According to PET-OMAD-S (machine-learned potential), Zr2SiGeO8 (space group I-4m2) has an isotropic average of the lattice thermal conductivity tensor at 300 K of 12.61 W/m-K, a κ_lat ⊥ c at 300 K of 11.69 W/m-K, a c-axis component of the lattice thermal conductivity tensor at 300 K of 14.45 W/m-K and a κl,avg (300 K, no isotope scattering) of 12.80 W/m-K.
At the PET-OMat-S (machine-learned potential) level, Ru4GeSi3 (space group R3) (at 4 GPa) shows an isotropic average of the lattice thermal conductivity tensor at 300 K of 6.851 W/m-K, a κ_lat ⊥ c at 300 K of 6.687 W/m-K, a c-axis component of the lattice thermal conductivity tensor at 300 K of 7.179 W/m-K and a κl,avg (300 K, no isotope scattering) of 6.972 W/m-K.
According to PET-OMat-S+D3(BJ) (machine-learned potential), BN (space group F-43m) (+1.5% shear strain between [110] and [001]) has an isotropic average of the lattice thermal conductivity tensor at 300 K of 792.1 W/m-K and a κl,avg (300 K, no isotope scattering) of 1636 W/m-K. Measurements on unstrained BN (cubic, F-43m) find a thermal conductivity of 6 W/(cm K) (polycrystal).
At the r²SCAN level, ordered InSb0.75P0.25 (space group #215) shows an isotropic average of the lattice thermal conductivity tensor at 300 K of 11.56 W/m-K and a κl,avg (300 K, no isotope scattering) of 11.61 W/m-K.
According to PET-MAD-S 1.6 (machine-learned potential), RhAsS (space group #29) has an isotropic average of the lattice thermal conductivity tensor at 300 K of 32.48 W/m-K and a κl,avg (300 K, no isotope scattering) of 32.56 W/m-K.
At the PET-OMAD-S (machine-learned potential) level, ordered Mg0.875Cd0.125O (space group #65) shows an isotropic average of the lattice thermal conductivity tensor at 300 K of 10.43 W/m-K and a κl,avg (300 K, no isotope scattering) of 10.76 W/m-K.
At the PBEsol level, LaSi2TaO8 (space group #82) (remark: doubtful: two programs disagree under PBEsol) shows an isotropic average of the lattice thermal conductivity tensor at 300 K of 3.626 W/m-K, a κ_lat ⊥ c at 300 K of 4.230 W/m-K, a c-axis component of the lattice thermal conductivity tensor at 300 K of 2.418 W/m-K and a κl,avg (300 K, no isotope scattering) of 3.629 W/m-K.
At the PBEsol level, ordered Mg0.25Hg0.25Zn0.5Te (space group #156) (remark: doubtful: two programs disagree under PBEsol) shows an isotropic average of the lattice thermal conductivity tensor at 300 K of 2.429 W/m-K, a κ_lat ⊥ c at 300 K of 2.970 W/m-K, a c-axis component of the lattice thermal conductivity tensor at 300 K of 1.347 W/m-K and a κl,avg (300 K, no isotope scattering) of 2.475 W/m-K.
At the PET-OMat-S (machine-learned potential) level, AgGaSe2 (space group #115) (ε_[110] = +0.8%, uniaxial) shows an isotropic average of the lattice thermal conductivity tensor at 300 K of 2.006 W/m-K, a κ_lat ⊥ c at 300 K of 2.248 W/m-K, a c-axis component of the lattice thermal conductivity tensor at 300 K of 1.522 W/m-K and a κl,avg (300 K, no isotope scattering) of 2.019 W/m-K. Experiment gives unstrained AgGaSe2 (I-42d) a thermal conductivity of 1 W/(m K) (295 K), a thermal conductivity of 1.1 W/(m K) (single crystal, in the basal plane) and a thermal conductivity of 1 W/(m K) (single crystal, along c).
According to r²SCAN, LiBaSb (space group #194) has an isotropic average of the lattice thermal conductivity tensor at 300 K of 3.559 W/m-K, a κ_lat ⊥ c at 300 K of 3.745 W/m-K, a c-axis component of the lattice thermal conductivity tensor at 300 K of 3.189 W/m-K and a κl,avg (300 K, no isotope scattering) of 3.676 W/m-K.
At the PET-MAD-S 1.6 (machine-learned potential) level, ScBiO3 (space group #148) shows an isotropic average of the lattice thermal conductivity tensor at 300 K of 2.361 W/m-K, a κ_lat ⊥ c at 300 K of 2.443 W/m-K, a c-axis component of the lattice thermal conductivity tensor at 300 K of 2.196 W/m-K and a κl,avg (300 K, no isotope scattering) of 2.361 W/m-K.
At the PET-OMat-S (machine-learned potential) level, zincblende MgSe shows an isotropic average of the lattice thermal conductivity tensor at 300 K of 20.66 W/m-K and a κl,avg (300 K, no isotope scattering) of 22.19 W/m-K.
At the PET-OMat-S (machine-learned potential) level, Pb2CdS2Se (space group #164) (at 3 gigapascals) shows an isotropic average of the lattice thermal conductivity tensor at 300 K of 1.162 W/m-K, a κ_lat ⊥ c at 300 K of 1.106 W/m-K, a c-axis component of the lattice thermal conductivity tensor at 300 K of 1.275 W/m-K and a κl,avg (300 K, no isotope scattering) of 1.164 W/m-K.
At the r²SCAN level, wurtzite CdSe (space group P63mc) shows an isotropic average of the lattice thermal conductivity tensor at 300 K of 8.212 W/m-K, a κ_lat ⊥ c at 300 K of 8.089 W/m-K, a c-axis component of the lattice thermal conductivity tensor at 300 K of 8.459 W/m-K and a κl,avg (300 K, no isotope scattering) of 8.429 W/m-K. Experiment gives CdSe (P63mc) a thermal conductivity of 9 W/(m K) (295 K), a thermal conductivity of 6.2 W/(m K) (hexagonal, point group 6mm, single crystal, in the basal plane, 293 K) and a thermal conductivity of 6.9 W/(m K) (hexagonal, single crystal, along c).
According to PET-OMat-S (machine-learned potential), In5GaN6 (space group #157) has an isotropic average of the lattice thermal conductivity tensor at 300 K of 54.72 W/m-K, a κ_lat ⊥ c at 300 K of 51.84 W/m-K, a c-axis component of the lattice thermal conductivity tensor at 300 K of 60.48 W/m-K and a κl,avg (300 K, no isotope scattering) of 55.54 W/m-K.
At the PET-OMat-S (machine-learned potential) level, In3AsSb2 (space group #186) (remark: metallic, and in good metals electrons carry most of the heat; the lattice part leaves out scattering by electrons, so may be too high) shows an isotropic average of the lattice thermal conductivity tensor at 300 K of 7.042 W/m-K, a κ_lat ⊥ c at 300 K of 7.359 W/m-K, a c-axis component of the lattice thermal conductivity tensor at 300 K of 6.408 W/m-K and a κl,avg (300 K, no isotope scattering) of 7.062 W/m-K.